Computed values

[BEEF-vdW] SrMgPd2 (R-3m), (10-10) surface, 7.8 Å film: vacuum work function = 3.38 eV
[SevenNet-l3i5 (machine-learned potential)] Sc3CoZn2 (P4/mmm), neutral Sc vacancy (next to 4 Co, 6 Sc and 4 Zn), 24-atom cell, from the pure elements: formation energy = 2.16 eV
[SevenNet-0 (machine-learned potential)] ordered Ta0.5Nb0.5W (Fm-3m, No. 225), V_Ta^{×} center, 32-atom simulation cell, with respect to the elemental phases: formation energy = 3.90 eV
[r²SCAN] LiNi2P2 (I4/mmm), Mg substituting for Li, 1 in 5: lattice parameter a = 3.755 angstrom, lattice constant c = 9.098 angstrom, mean dopant-site bond length (CN = 16) = 2.906 angstrom, relative change in mean atomic volume = 0.615 %
[HSE] Cr2Ag2SbS6 (C2/m): volume per atom = 22.8 Å^3/atom
[PET-MAD-S 1.6 (machine-learned potential)] K3ScH4F2 (P-1, No. 2): isotropic shear modulus μ (Hill approximation) = 11.72 GPa, aggregate Young's modulus Y (VRH) = 29.93 GPa, maximum zone-centre phonon frequency ω_max of the modelled cell = 1358 cm⁻¹, isotropic Poisson ratio (VRH) = 0.278, longitudinal acoustic velocity (polycrystalline average) = 4.442 km/s, polycrystalline shear wave velocity = 2.465 km/s
[MACE-MPA-0 (machine-learned potential)] Nb2Mo (I4/mmm, No. 139): B0 = 209 GPa
[RS-DDH] cubic strontium titanate, Ge_Ti center, site fraction 1/8: computed largest gap near EF = 3.567 eV, computed E_gap (HOMO-LUMO) = 3.567 eV [experiment: undoped SrTiO3 (Pm-3m): band gap 3.1 eV (powder, diffuse reflectance)]
[HSE12s+SOC] HfTaB4 (P6/mmm, No. 191): density of states within about 0.2 eV of the Fermi energy = 0.188 states/eV per atom
[PBEsol+SOC] Li3NdBi2 (P-3m1, No. 164), (10-10) surface plane, film thickness 4.0 Å: net spin moment = 0.56 μB per atom
[GGA-PBEsol] Ta3W2Ru (P4/mmm, No. 123): computed bandgap energy = 0.00 eV
[PET-OMat-S (machine-learned potential)] antifluorite rubidium oxide (Fm-3m, No. 225), (110) surface plane, film thickness 14.2 Å: specific surface energy = 0.20 J/m2